Formula & Space group & Case & experimental value & Theory & Remark & Result \\
\hline
RuCo3Si4 & R3 & - & - & DFT-PBEsol & - & formation energy -0.66 eV per atom \\
ZrO$_2$ & No. 137 & +2% biaxial strain parallel to (001) & - & vdW-DF-cx & - & energy relative to the unstrained cell 14.94 meV/atom; mean in-plane stress, positive in tension 10.47 GPa \\
K$_2$SeBr$_6$ & No. 225 & -0.5% biaxial strain parallel to (001) & - & PBE0@PBE & - & calculated band gap 3.06 eV \\
TaMoN$_2$ & No. 156 & - & - & DFT-PBEsol & - & formation energy -0.86 eV per atom \\
Mg$_2$HfZrO$_6$ & No. 87 & - & - & DFT-PBE & - & formation energy -2.83 eV per atom \\
NiO & P42/mmc & -2% uniaxial strain along [100] & - & rigid-ion Morse (force field) & - & energy relative to the unstrained cell 4.029 meV/atom; uniaxial stress, positive in tension -5.555 GPa \\
rhombohedral KNbO$_3$ & No. 160 & -0.5% uniaxial strain parallel to [11-20] & - & DFT-PBE & - & electron effective mass 0.75 electron masses \\
InPS$_4$ & No. 82 & - & - & TPSS & - & formation energy -0.37 eV per atom \\
CdSc2S4 & Aem2 & - & - & DFT-PBE & doubtful: it includes the strain energy of another functional's geometry & formation energy -1.36 eV per atom \\
Ga$_2$AlAs$_3$ & No. 44 & +2% biaxial strain parallel to (001) & - & DFT-PBEsol & without LO-TO splitting & highest zone-center phonon 343 cm⁻¹ \\
Bi$_8$Se$_3$P & No. 156 & - & - & rVV10 & - & density of states within about 0.4 eV of the Fermi level 0.555 states/eV per atom \\
Pb3Si & P3m1 & - & - & PET-MAD-S 1.6 (machine-learned potential) & without LO-TO splitting & highest zone-center phonon 282 cm⁻¹ \\
calcite-type TiBO$_3$ & - & - & - & RPBE+U & - & density of states within about 0.2 eV of the Fermi level 0.591 states/eV per atom; spin polarisation near the Fermi level 100 %; largest spin moment on one atom 0.936 μB \\
rutile MoO$_2$ & - & at a pressure of 5 GPa & MoO2 (P42/mnm) at ambient pressure: volume = 11.02 Å³/atom (diffraction) & DFT-PBE & - & volume 11.3 Å³ per atom \\
LaCu$_2$In & No. 225 & -4.5% axial strain along [111] at fixed cross-section & - & PET-OMat-S (machine-learned potential) & - & energy relative to the unstrained cell 15.14 meV/atom; uniaxial stress, positive in tension -5.984 GPa \\
Pb$_2$ZrRuO$_6$ & No. 225 & at a pressure of 8 GPa & - & DFT-PBEsol & - & magnetic moment 0.20 μB per atom \\